First-principles data

InTaO4 (Cmmm), on the lattice of GaTaO4 by DFT-LDA (remark: without LO-TO splitting) → highest Γ-point phonon frequency 974 cm⁻¹; vs observed: unstrained InTaO4 (P2/c): highest zone-centre phonon 829 cm⁻¹ (powder, Raman scattering)